Computed values

Calculations on tetragonal B3N2As [I-4m2] with GFN1-xTB (tight binding) yield an average volume per atom of 8.2 Å³/atom. Calculations on trigonal Pt2TiS3Se3 [P3m1] (biaxially strained by -3% in the (0001) plane) with rVV10 yield an average volume per atom of 20.8 Å³/atom. With DFT (PBEsol), we obtain for hexagonal Ni6Ge2Si [P-62m] an average volume per atom of 11.3 Å³/atom. Calculations on cubic WBaO3 [Pm-3m] with MS0 yield an average volume per atom of 13.3 Å³/atom. With PET-OMat-S (machine-learned potential), we obtain for tetragonal GaAgSe2 [P-4m2] (uniaxial strain ε = +2.4% along [110]) an average volume per atom of 25.9 Å³/atom. In the lab, unstrained GaAgSe2 (I-42d) shows a volume of 24.26 Å³/atom (diffraction). Calculations on Ag4Sn [C2/m] with DFT-LDA yield an average volume per atom of 17.3 Å³/atom. Calculations on monoclinic CdCu2GeSeSTe2 [Cm] with PET-OMat-S (machine-learned potential) yield an average volume per atom of 25.6 Å³/atom. With r2SCAN+rVV10, we obtain for orthorhombic AlZn2YSi [Imm2] an average volume per atom of 17.4 Å³/atom. With HSE06 hybrid DFT, we obtain for Ca2RuIrGaSi [Pmm2] an average volume per atom of 20.8 Å³/atom. Calculations on WCu4 [I4/mmm] with SG4 yield an average volume per atom of 12.3 Å³/atom. Calculations on tetragonal AuRb2H5 [I4mm] (biaxially strained by +3.6% in the (001) plane) with PBEsol+D3(BJ) yield an average volume per atom of 18.5 Å³/atom. With r2SCAN meta-GGA, we obtain for rhombohedral ZrHgF6 [R-3] (remark: doubtful: it relaxed to a cell whose proportions differ from the given one's by over 8%) an average volume per atom of 16.5 Å³/atom. With optB88-vdW, we obtain for tetragonal V2NbTa3C6 [P4mm] an average volume per atom of 10.7 Å³/atom. With OFR2, we obtain for triclinic ZrHfBa2Si2O10 [P-1] an average volume per atom of 13.5 Å³/atom. With r2SCAN+D3(BJ), we obtain for ZnHfO3 [R3c] an average volume per atom of 11.4 Å³/atom. Calculations on rhombohedral KIO3 with rSCAN yield an average volume per atom of 17.5 Å³/atom. Measurements on KIO3 (P1) find a volume of 17.76 Å³/atom (diffraction). Calculations on AuSnSb [P3m1] with SevenNet-l3i5 (machine-learned potential) yield an average volume per atom of 25.9 Å³/atom. Calculations on rhombohedral In2PAs [R3m] with PET-MAD-S 1.6 (machine-learned potential) yield an average volume per atom of 27.0 Å³/atom. With SevenNet-0 (machine-learned potential), we obtain for tetragonal NbPbNO2 [I4cm] an average volume per atom of 14.2 Å³/atom. With HSE06 hybrid DFT, we obtain for hexagonal TiHf2N [P6_3/mmc] an average volume per atom of 16.2 Å³/atom. With DFT-LDA, we obtain for K2ScInCl6 [R-3] an average volume per atom of 27.8 Å³/atom. Calculations on hexagonal RhRu [P-6m2] with PET-OMat-S (machine-learned potential) yield an average volume per atom of 13.9 Å³/atom. With DFT (PBEsol), we obtain for orthorhombic Ti3WTa2 [Amm2] an average volume per atom of 16.7 Å³/atom. With DFT (PBEsol), we obtain for tetragonal AlGa2AgGd [I-4m2] an average volume per atom of 18.7 Å³/atom.